| Formula | Space group | System | Functional | Remark | Calculated energy gap [eV] | measured |
|---|---|---|---|---|---|---|
| rhombohedral sodium niobate | R3c | - | HSE06@PBE | - | 4.68 | NaNbO3 (orthorhombic perovskite, Pbcm): band gap = 3.45 eV |
| SnGe3Se2Te2 | Pm | - | optB88-vdW | - | 0.32 | - |
| BaCaOSe | P4/mmm | at 3 GPa | GLLB-SC | - | 3.70 | - |
| berthierite (FeSb2S4) | - | -0.8% uniaxial strain along [100] | DFT (PBEsol) | doubtful: the gap is so narrow that the bands may be crossed or inverted | 0.10 | - |
| thallium lead iodide | Pm-3m | at 4 GPa | GW (G₀W₀@PBE) | - | 1.37 | TlPbI3 (Cmcm) at ambient pressure: band gap = 2.23 eV (powder, 295 K, diffuse reflectance) |
| YGaN2 | P3m1 | on the lattice of InGaN2 | rSCAN | - | 1.48 | - |
| YScGa4N6 | Cm | -1.2% biaxial strain in the (001) plane | rev-vdW-DF2 | - | 2.59 | - |
| Ge2SeTe | P3m1 | -0.75% uniaxial strain along [11-20] | DFT (PBEsol) | - | 0.33 | - |
| cesium auride | Pm-3m | on the lattice of RbAu | DFT (r2SCAN) | - | 1.09 | unstrained CsAu (CsCl type, Pm-3m): optical gap = 2.6 eV (298 K) |
| TiVO4 | Pmmm | - | DFT (PBEsol) | - | 0.00 | - |
| ordered Mg0.75Zn0.25O | Pm-3m | +2.4% uniaxial strain along [111], other dimensions held | DFT (PBEsol) | - | 2.06 | - |
| 2H-tungsten disulfide | P63/mmc | - | B3PW91 | - | 2.03 | band gap = 1.3 eV (2H, bulk) |
| zinc-blende tin carbide | - | +1.6% uniaxial strain along [110], other dimensions held | BLYP | doubtful: the gap is so narrow that the bands may be crossed or inverted | 0.11 | - |
| InGa2AlAs4 | Cm | +1.5% uniaxial strain along [001] | hybrid DFT (HSE06) | - | 1.43 | - |
| ordered PtGe0.375Si0.625 | Pm | +1% biaxial strain in the (001) plane, other dimensions held | rSCAN | - | 0.00 | - |
| ordered ZnS0.5Se0.5 | P-4m2 | +1% biaxial strain in the (001) plane | revPBE | - | 1.58 | - |